First-principles data

WC run on cesium sodium indium fluoride (Cs2NaInF6) [#225], lithium replacing sodium, 1 in every 4 substituted (remark: doubtful: it includes the strain energy of another functional's geometry) finished: substitution energy = 0.2 eV
DFT (PBE) run on strontium hafnium titanium oxide (Sr2HfTiO6) [#87], (100) face, 11.3 Å thick film finished: mean distance to the nearest neighbour = 2.058 Å, distance between the film's outermost nuclei = 10.51 Å, shortest distance between two atoms = 1.771 Å
PBE+D3(BJ) run on ordered As2Te0.5Se2.5, 2D sheet (remark: doubtful: it includes the strain energy of another functional's geometry) finished: energy of mixing from As2Se3 and As2Te3 as such sheets = 7.336 meV/atom
PET-OMat-S (machine-learned potential) run on ruthenium nickel silicide (RuNi2Si6) [#164] finished: volume = 14 Å³ per atom
DFT (PBEsol) run on Hf3CN2 [#71] finished: volume = 12 Å³ per atom
HSE06 hybrid DFT run on MoSe2, Fe substituting for Mo in a sheet, 25% Fe (remark: doubtful: the k-points may have missed a band edge, or a crossing of bands) finished: ionization potential = 5.3 eV
DFT (PBE) run on LaIn3 intermetallic [#221], calcium replacing lanthanum, 1 in every 8 substituted finished: substitution energy = 0.8 eV
DFT-LDA run on molybdenum rhenium sulfide (MoReS4) [#51] finished: density of states within about 0.4 eV of the Fermi level = 0.415 states/eV per atom
DFT-LDA run on Ti2STe2Se, sheet finished: work function = 5.2 eV
DFT (PBE) run on MoPtNi intermetallic [#44], (100) face, 6.7 Å thick film (remark: doubtful: it includes the strain energy of another functional's geometry) finished: surface energy = 2.7 J/m²
r2SCAN meta-GGA run on tungsten nitride (WN) [#156], neutral tungsten vacancy, N-rich limit, 36-atom supercell finished: defect formation energy = 1.5 eV
revTPSS run on Ti5C2N3 [#166], neutral oxygen in an interstitial position, 40-atom simulation cell finished: density of states within about 0.4 eV of the Fermi level = 0.316 states/eV per atom
revPBE run on Ti2NbVO8 [P1], Zr substituting for Ti (site 2 of 2), 1 in 6 (remark: doubtful) finished: net spin moment of the cell = 6 μB
r2SCAN meta-GGA run on zinc selenide (ZnSe), (110) face, 12.2 Å thick film finished: ionization potential = 6.0 eV [experimental value: ionisation energy = 6.82 eV ((110) face)]
r2SCAN+D3(BJ) run on SnHfTe3S [#6] finished: density of states within about 0.4 eV of the Fermi level = 0.242 states/eV per atom, energy of mixing from HfSnS4 and HfSnTe4 in the P2/m structure = -21.24 meV/atom
DFT (PBE) run on Pt3TeSe5 [#157], silver replacing platinum, 1 in every 9 substituted (remark: doubtful: it includes the strain energy of another functional's geometry) finished: substitution energy = 1.3 eV
optB88-vdW run on SnGeSi [#156], arsenic replacing germanium (site 4 of 4), with 8.33% arsenic finished: computed gap between filled and empty levels = 0.000 eV
DFT (PBE) run on Fe2CoPd intermetallic [#123], (110) face, 5.8 Å thick film finished: net moment = 2.0 μB per atom
DFT (PBEsol) run on Ti2TaNbAl12 [Pmmm], neutral Al vacancy (site 1 of 6), 32-atom cell finished: density of states within about 0.4 eV of the Fermi level = 0.446 states/eV per atom
DFT (PBEsol) run on ordered Sn0.75Si0.25O2 [#5] (remark: doubtful) finished: hole mass (harmonic mean over directions) = 5.875 m_e
optB86b-vdW run on Fe3Ni intermetallic [#65], (010) face, 3.9 Å thick film finished: net moment = 2.2 μB per atom
vdW-DF-C09 run on β-MoSi2 (0001) surface [#180], 4.4 Å thick film (remark: doubtful: it includes the strain energy of another functional's geometry) finished: surface energy = 2.6 J/m²
DFT (PBE) run on indium gallium aluminum phosphide (In3Ga2AlP6) [#8], nitrogen replacing phosphorus (site 4 of 6), 1 in every 18 substituted finished: computed widest gap near the Fermi level = 0.682 eV, computed gap between filled and empty levels = 0.682 eV
DFT (PBEsol) run on SnNb3Se5S3, 2D sheet finished: density of states within about 0.4 eV of the Fermi level = 0.491 states/eV per atom
LAK run on Fe6Sn3SiGe2 [P3m1] finished: net moment = 1.2 μB per atom
GFN1-xTB (tight binding) run on Ge, neutral hydrogen in an interstitial position, 32-atom simulation cell finished: density of states within about 0.4 eV of the Fermi level = 0.128 states/eV per atom
rigid-ion Morse (force field) run on ordered Ge0.5Si0.5O2 [#5] finished: volume = 16 Å³ per atom
DFT (PBEsol) run on zincblende SnC (110) surface, 7.1 Å thick hydrogen-passivated film finished: computed band gap = 2.1 eV
DFT (PBEsol) run on WNbS2Se2 [#8], 2D sheet, thickness of 2 layers finished: density of states within about 0.2 eV of the Fermi level = 0.537 states/eV per atom
HSE06 hybrid DFT run on nickel oxide (NiO2), neutral nickel vacancy in a sheet, biaxial strain ε_∥ = -1.5%, cell size 36 atoms finished: ionization potential = 8.0 eV
DFT (PBE) run on LiAlO2 [P41212], (001) surface, 7.9 Å film finished: surface energy = 1.5 J/m²
SevenNet-0 (machine-learned potential) run on magnesium cadmium oxide (MgCd5O6) [#8] finished: volume = 16 Å³ per atom